Computed values

Calculations on LiAgPu2S4 (P2/m) with r2SCAN shifted to the HSE06 gap yield a n(0) of 2.58, a high-frequency dielectric constant of 6.65, a 589 nm refractive index of 2.89, a Δn(λ → ∞) of 0.329, a birefringence at a wavelength of 589 nm of 0.565 and a lowest photon energy with direct absorption coefficient α_dir ≥ 1 μm⁻¹ of 2.33 eV.
With r2SCAN+rVV10, we obtain for Ba3IrPt (R-3m) a B of 17.3 GPa.
With r2SCAN, we obtain for Ag2VF8 (C2/m) a paramagnetic Curie temperature θp of 212 K.
Calculations on Ta2O5 (Pmmn) with GW (G₀W₀@r2SCAN) yield a calculated Eg^dir of 4.92 eV, a Z_VBM of 0.75, a renormalisation factor Z at the conduction-band minimum of 0.81, a calculated Eg^SOC of 4.17 eV and a calculated Eg^dir (with SOC) of 4.89 eV. Experiment gives Ta2O5 (Amm2) a band gap of 4.0 eV (powder, diffuse reflectance). Experiment gives Ta2O5 (phase not stated) a band gap of 4.0 eV.